Calculated properties

Zn$_{3}$CdO$_{4}$ [Pm] by MACE-MPA-0 (machine-learned potential) → volume 13 Å³/atom
Sn [P6$_{3}$/mmc] by DFT (PBE) → volume 37 Å³/atom [measured: Sn (I41/amd): volume 27.06 Å³/atom (298 K, diffraction)]
Lu [P6$_{3}$/mmc] by DFT (PBE) → volume 29 Å³/atom [measured: volume 29.50 Å³/atom (diffraction)]
wurtzite AlP by DFT (PBEsol) → volume 20 Å³/atom